DFT results

- alpha-Ga2O3 in R-3c, (0001) surface: the study of adsorption in HSE06+D4 (starting from r2SCAN's structures) hydrogen adsorption energy E$_{ads}$ at the HSE06-D4 level 0.48 eV
- lead aluminate (PbAl$_2$O$_4$) in Ama2, No. 40: r2SCAN V/N 14 Å^3/atom; vs measured: volume 14.14 Å³/atom (diffraction)
- lead nickelate (PbNiO$_3$) in R-3, No. 148: HSE06 (remark: the magnetic order is undecided) total magnetic moment per atom 0.0 μB per atom
- BeGa$_2$SiN$_4$ in I-4, No. 82: PBEsol incompressibility 208 GPa
- MgBe$_3$S$_4$ in P6$_3$mc, No. 186: HSE06 V/N 16 Å^3/atom
- alpha-sodium molybdate: DD-r2SCANH with spin-orbit coupling energy by which the lowest direct gap exceeds the band gap with the DD-r2SCANH functional 0.01 eV
- Li$_3$Bi$_3$Te$_2$O$_{12}$ in Ia-3d, No. 230: HSE06 calculated E$_{gap}$ 4.5 eV
- Ti3O in P6/mmm: r2SCAN formation energy -1.5 eV atom⁻¹